Computed values

[PBE+D3(BJ)] FeZnAsCl (Cm, no. 8), +2.4% (001) biaxial strain: length of lattice vector a = 14.20 Å, b = 4.132 Å, c-axis lattice parameter = 7.068 Å, mass density = 4.292 g/cc, mean nearest-neighbour (NN) spacing = 2.401 Å, shortest Cl nearest-neighbour distance = 2.444 Å
[PBEsol] CuPt-ordered InGaP2 (R3m), at 1 GPa: length of lattice vector a = 3.980 Å, c-axis lattice parameter = 19.60 Å, mass density = 4.566 g/cc, mean nearest-neighbour (NN) spacing = 2.392 Å
[r²SCAN] Ag (R-3m, no. 166), at 4 GPa: length of lattice vector a = 2.875 Å, c-axis lattice parameter = 21.06 Å, mass density = 10.69 g/cc, mean nearest-neighbour (NN) spacing = 2.868 Å, shortest Ag nearest-neighbour distance = 2.868 Å, first-shell Ag bond distance (max.) = 2.875 Å; vs lab value: Ag (Fm-3m) at ambient pressure: density 10490 kg/m³ (>99% pure)
[PBE] diamond cubic Sn: length of lattice vector a = 6.644 Å, mass density = 5.378 g/cc, mean nearest-neighbour (NN) spacing = 2.877 Å; vs lab value: a = 6.489 Å (298 K, semiconducting form), density 5.7 g/cm³ (less dense allotrope)
[LDA] CoSb6Te2 (P-62m, no. 189), at 3 GPa: length of lattice vector a = 8.127 Å, c-axis lattice parameter = 3.760 Å, mass density = 8.066 g/cc, mean nearest-neighbour (NN) spacing = 2.843 Å, shortest Te nearest-neighbour distance = 3.218 Å, first-shell Te bond distance (max.) = 3.240 Å
[PBE] Pt6PbSb (P4/mmm, no. 123), +1.5% [110] uniaxial strain: length of lattice vector a = 4.138 Å, c-axis lattice parameter = 8.106 Å, mass density = 17.94 g/cc, mean nearest-neighbour (NN) spacing = 2.865 Å, shortest Pt nearest-neighbour distance = 2.854 Å, first-shell Pt bond distance (max.) = 2.955 Å
[PBEsol] CuNi3Sn2Bi (Cm, no. 8), -1% [001] uniaxial strain: length of lattice vector a = 11.97 Å, b = 4.003 Å, c-axis lattice parameter = 5.173 Å, mass density = 9.691 g/cc, mean nearest-neighbour (NN) spacing = 2.514 Å, shortest Bi nearest-neighbour distance = 2.526 Å
[PBE+D3(BJ)] GeCrTe3 (R-3, no. 148), +1% (0001) biaxial strain: length of lattice vector a = 6.888 Å, c-axis lattice parameter = 19.44 Å, mass density = 6.329 g/cc, mean nearest-neighbour (NN) spacing = 2.599 Å, shortest Te nearest-neighbour distance = 2.615 Å, first-shell Te bond distance (max.) = 2.747 Å; vs lab value: unstrained GeCrTe3 (trigonal, R-3): density 6.091 g/cm³ (293 K, calculated from X-ray cell); unstrained GeCrTe3 (R-3): a = 6.817, c = 20.532 Å (polycrystal, X-ray diffraction)
[PBEsol] Co3Cu4Pt (P3m1, no. 156), +2.4% (0001) biaxial strain: length of lattice vector a = 2.615 Å, c-axis lattice parameter = 16.27 Å, mass density = 10.79 g/cc, mean nearest-neighbour (NN) spacing = 2.486 Å, shortest Co nearest-neighbour distance = 2.377 Å, first-shell Co bond distance (max.) = 2.615 Å
[PBE] Be3Fe20C6 (Fm-3m): length of lattice vector a = 10.34 Å
[r2SCAN+D3(BJ)] MgSn5O6 (Pm, no. 6): length of lattice vector a = 5.769 Å, b = 3.177 Å, c-axis lattice parameter = 12.09 Å, mass density = 5.463 g/cc, mean nearest-neighbour (NN) spacing = 2.074 Å, cell angle beta (conventional cell) = 101.6 degrees
[PBE] Pt3NiGe2Si2 (Pm, no. 6): length of lattice vector a = 5.642 Å, b = 3.609 Å, c-axis lattice parameter = 6.038 Å, mass density = 11.42 g/cc, mean nearest-neighbour (NN) spacing = 2.425 Å, cell angle beta (conventional cell) = 90.14 degrees
[PBEsol] Ru3Co6Cu5 (P3m1), -0.5% uniaxial strain along [0001]: length of lattice vector a = 2.558 Å, c-axis lattice parameter = 28.34 Å, mass density = 10.07 g/cc, mean nearest-neighbour (NN) spacing = 2.472 Å, shortest Co nearest-neighbour distance = 2.398 Å, first-shell Co bond distance (max.) = 2.558 Å
[PBE] Y6TaNbO14 (C2/m, no. 12), +1.5% (010) biaxial strain: length of lattice vector a = 10.70 Å, b = 7.359 Å, c-axis lattice parameter = 7.621 Å, mass density = 5.709 g/cc, mean nearest-neighbour (NN) spacing = 2.106 Å, shortest Y nearest-neighbour distance = 2.196 Å
[PBEsol] In2AlSb3 (P3m1): length of lattice vector a = 4.527 Å, c-axis lattice parameter = 11.06 Å, mass density = 5.259 g/cc, mean nearest-neighbour (NN) spacing = 2.739 Å
[PBEsol] Nb2CN (R-3m), +0.75% biaxial strain in the (10-10) plane: length of lattice vector a = 3.122 Å, c-axis lattice parameter = 15.45 Å, mass density = 8.043 g/cc, mean nearest-neighbour (NN) spacing = 2.188 Å, shortest N nearest-neighbour distance = 2.267 Å, first-shell N bond distance (max.) = 2.279 Å
[PBE+D3(BJ)] Nb2SSe3 (P3m1, no. 156): length of lattice vector a = 3.391 Å, c-axis lattice parameter = 12.00 Å, mass density = 6.317 g/cc, mean nearest-neighbour (NN) spacing = 2.548 Å
[PBE] InGa7PAs7 (Cm), +2% biaxial strain in the (001) plane: length of lattice vector a = 28.29 Å, b = 4.152 Å, c-axis lattice parameter = 6.993 Å, mass density = 4.859 g/cc, mean nearest-neighbour (NN) spacing = 2.487 Å, shortest P nearest-neighbour distance = 2.417 Å
[PBE+D3(BJ)] AlB7P8 (Imm2), at 0.5 GPa: length of lattice vector a = 3.266 Å, b = 26.98 Å, c-axis lattice parameter = 5.757 Å, mass density = 2.294 g/cc, mean nearest-neighbour (NN) spacing = 1.879 Å, shortest Al nearest-neighbour distance = 2.063 Å
[PBEsol] CoNiSi4 (P4/mmm, no. 123): length of lattice vector a = 3.775 Å, c-axis lattice parameter = 5.324 Å, mass density = 5.033 g/cc, mean nearest-neighbour (NN) spacing = 2.301 Å, shortest Co nearest-neighbour distance = 2.297 Å, first-shell Co bond distance (max.) = 2.297 Å
[PBE] Ge3C (P63mc), +2.25% biaxial strain in the (0001) plane: length of lattice vector a = 3.739 Å, c-axis lattice parameter = 12.22 Å, mass density = 5.160 g/cc, mean nearest-neighbour (NN) spacing = 2.162 Å, shortest C nearest-neighbour distance = 2.011 Å, first-shell C bond distance (max.) = 2.235 Å
[PBEsol] SrTiO3 (P4mm): length of lattice vector a = 3.888 Å, c-axis lattice parameter = 3.903 Å, mass density = 5.164 g/cc, mean nearest-neighbour (NN) spacing = 2.074 Å; vs lab value: SrTiO3 (cubic, Pm-3m): density 5.1 g/cm³ (298 K)
[r²SCAN] NbSiC2 (P3m1, no. 156): length of lattice vector a = 3.211 Å, c-axis lattice parameter = 10.97 Å, mass density = 4.916 g/cc, mean nearest-neighbour (NN) spacing = 1.968 Å
[PBE] Cs4ClBr3 (Cmmm), -1% biaxial strain in the (001) plane: length of lattice vector a = 8.600 Å, b = 17.19 Å, c-axis lattice parameter = 4.357 Å, mass density = 4.159 g/cc, mean nearest-neighbour (NN) spacing = 3.712 Å, shortest Cl nearest-neighbour distance = 3.693 Å
[r2SCAN+rVV10] TlBiMo2O6 (Pmm2, no. 25), +3% (100) biaxial strain: length of lattice vector a = 4.038 Å, b = 8.292 Å, c-axis lattice parameter = 4.026 Å, mass density = 8.640 g/cc, mean nearest-neighbour (NN) spacing = 2.120 Å, shortest O nearest-neighbour distance = 1.946 Å
[PBE+U] MnCoNi4O8 (F-43m, no. 216): length of lattice vector a = 8.343 Å
[PBEsol] PdTa2S5Se, atomically thin sheet: length of lattice vector a = 3.248 Å, b = 18.13 Å, mean nearest-neighbour (NN) spacing = 2.404 Å, vertical distance between the top and bottom atoms = 3.599 Å, shortest Pd nearest-neighbour distance = 2.321 Å, first-shell Pd bond distance (max.) = 2.441 Å
[PBE] Ga4PAs3 (I-42m, no. 121): length of lattice vector a = 5.685 Å, c-axis lattice parameter = 11.37 Å, mass density = 4.832 g/cc, mean nearest-neighbour (NN) spacing = 2.432 Å, shortest P nearest-neighbour distance = 2.402 Å, first-shell P bond distance (max.) = 2.402 Å
[PBEsol] L10 FePt (P4/mmm): length of lattice vector a = 2.686 Å, c-axis lattice parameter = 3.717 Å, mass density = 15.54 g/cc, mean nearest-neighbour (NN) spacing = 2.657 Å; vs lab value: a = 2.722, c = 3.7 Å (diffraction); FePt (tetraferroplatinum, P4/mmm): density 15.07 g/cm³
[rVV10] PbGeSe3 (P3m1, no. 156), +1.5% (0001) biaxial strain: length of lattice vector a = 4.062 Å, c-axis lattice parameter = 9.264 Å, mass density = 6.483 g/cc, mean nearest-neighbour (NN) spacing = 2.817 Å, shortest Se nearest-neighbour distance = 2.728 Å, first-shell Se bond distance (max.) = 2.877 Å
[r²SCAN] Ba2SnTiO6 (P4/mmm, no. 123), at 6 GPa: length of lattice vector a = 4.029 Å, c-axis lattice parameter = 8.027 Å, mass density = 6.845 g/cc, mean nearest-neighbour (NN) spacing = 2.150 Å, shortest Sn nearest-neighbour distance = 2.015 Å, first-shell Sn bond distance (max.) = 2.076 Å
[rVV10] GeBi3SbSe7 (P3m1): length of lattice vector a = 4.182 Å, c-axis lattice parameter = 22.59 Å, mass density = 6.669 g/cc, mean nearest-neighbour (NN) spacing = 2.907 Å